Simulation summary

| formula | space group | case | theory | remark | result | measured |
|---|---|---|---|---|---|---|
| F2O9Pb2Ti4 | C2/m | - | r2SCAN meta-GGA | - | lattice parameter along the a axis 14.77 angstrom; lattice parameter b 3.819 angstrom; c-axis lattice parameter 10.27 angstrom | a = 14.63, b = 3.83 Å (powder, synchrotron X-ray Rietveld refinement, on the paper's own axes) |
| stannite Cu2HgSe4Sn | - | substitutional Mg impurity at the Sn site, sublattice concentration 1/4 | HSE06 hybrid DFT | - | calculated maximum gap around the Fermi energy 0.424 eV; calculated gap between the highest occupied and lowest unoccupied levels 0.000 eV | undoped Cu2HgSe4Sn (tetragonal, I-42m): band gap = 0.17 eV |
| corundum-type O3V2 | R-3c | substitutional N impurity at the O site, sublattice concentration 1/24 | r2SCAN meta-GGA | - | ΔE_sub 2.83 eV | - |
| Zr4AuGaN2 | P-6m2 | (11-20) surface, 6.5 Å film | HSE06 hybrid DFT | doubtful: it includes the strain energy of another functional's geometry | E_surf 1.81 J/m^2 | - |